Computed values

Crystal; Space group; experiment; Theory; Result
CrFeO₃; #148; -; r2SCAN+U; "magnetic moment at the Fe site 3.90 μ_B; magnetic moment at the Cr site -2.34 μ_B; magnetic moment at the O site 0.18 μ_B"
PuAc₃Rb₃O₈; #166; -; r2SCAN+U; magnetic moment at the Pu site 3.59 μ_B
GaFe₃Mn; #11; -; r2SCAN; "magnetic moment at the Mn site 3.38 μ_B; magnetic moment at the Ga site -0.12 μ_B"
ZnAu₄Ba₇; #8; -; r2SCAN; magnetic moment at the Zn site 0.09 μ_B
Cr₂CoAg₂S₆; #12; -; r2SCAN; "magnetic moment at the Co site 0.05 μ_B; magnetic moment at the Cr site 2.50 μ_B"
Ga₂HfSc; #123; -; r2SCAN; magnetic moment at the Sc site 0.32 μ_B
Na2CuZnF6; P21/c; -; r2SCAN; magnetic moment at the Cu site 0.78 μ_B
ReAgCl₆; #148; -; r2SCAN; "magnetic moment at the Ag site -0.03 μ_B; magnetic moment at the Re site 1.28 μ_B"
Zn₂EuSi₂; #139; -; r2SCAN; magnetic moment at the Eu site 6.81 μ_B
Sr2FeSnO6; Fm-3m; -; r2SCAN+U; magnetic moment at the Fe site 3.57 μ_B
Rh₃Co₂; #12; -; r2SCAN; magnetic moment at the Co site 2.20 μ_B
NiCrY₂Si₂C; #8; -; r2SCAN; "magnetic moment at the Cr site 1.22 μ_B; magnetic moment at the Ni site -0.08 μ_B; magnetic moment at the C site -0.11 μ_B"
NbV3Mo; C2/m; -; r2SCAN; magnetic moment at the Mo site -0.11 μ_B
low-temperature phase manganese bismuth; #194; ordered moment = 3.5 μB (single crystal, for Mn, 300 K, single-crystal neutron diffraction); r2SCAN; "magnetic moment at the Mn site 4.13 μ_B; magnetic moment at the Bi site -0.17 μ_B"
CrTeS; R-3m; -; r2SCAN+rVV10; "magnetic moment at the Cr site 2.60 μ_B; magnetic moment at the Te site -0.16 μ_B; magnetic moment at the S site -0.14 μ_B"
AmCePo₆; #38; -; r2SCAN+rVV10; "magnetic moment at the Ce site 0.93 μ_B; magnetic moment at the Am site 6.43 μ_B"
V12MnSi3; Pmmm; -; r2SCAN; magnetic moment at the Mn site -2.00 μ_B
EuCe₂S₂F₄; #139; -; r2SCAN; "magnetic moment at the Ce site 1.01 μ_B; magnetic moment at the Eu site 6.62 μ_B"
Cs₃VCl₆·4H₂O; #71; -; r2SCAN+U; magnetic moment at the V site 1.54 μ_B
chromium arsenate; #62; -; r2SCAN+U; magnetic moment at the Cr site 2.41 μ_B
AlPt₄Pd₃; #139; -; r2SCAN; magnetic moment at the Pt site 0.08 μ_B
Al₂PuCmO₆; #8; -; r2SCAN+U; "magnetic moment at the Pu site -4.47 μ_B; Cm magnetic moment 6.45 μ_B"
Zr3VF15; R-3c; -; r2SCAN+U; magnetic moment at the V site 1.56 μ_B
NbLiCsCl₆; #163; -; r2SCAN+rVV10; magnetic moment at the Nb site 0.65 μ_B